How well do first-principles methods describe MgMnGe (P4/nmm)?

Volume. Calculations give 16.25 Å³/atom with PET-OMat-S (machine-learned potential), 16.75 Å³/atom with MACE-MPA-0 (machine-learned potential), 16.11 Å³/atom with rev-vdW-DF2, 16.37 Å³/atom with PBE, 16.34 Å³/atom with SevenNet-l3i5 (machine-learned potential), 15.74 Å³/atom with PBEsol, 16.23 Å³/atom with SevenNet-0 (machine-learned potential), 17.34 Å³/atom with r2SCAN+rVV10, 18.84 Å³/atom with HSE06 and 17.54 Å³/atom with r2SCAN. Measurements give 17.14 Å³/atom (diffraction) and 17.21 Å³/atom (diffraction).

Lattice constant a. Calculations give 3.884 Å with PBE, 4.02 Å with r2SCAN and 3.828 Å with PBEsol. Measurements give 3.97 Å (diffraction), 3.949 Å (powder, neutron diffraction at low temperature) and 3.963 Å (diffraction).

Lattice constant c. Calculations give 6.511 Å with PBE, 6.444 Å with PBEsol and 6.526 Å with r2SCAN. Measurements give 6.552 Å (diffraction) and 6.535 Å (powder, neutron diffraction at low temperature).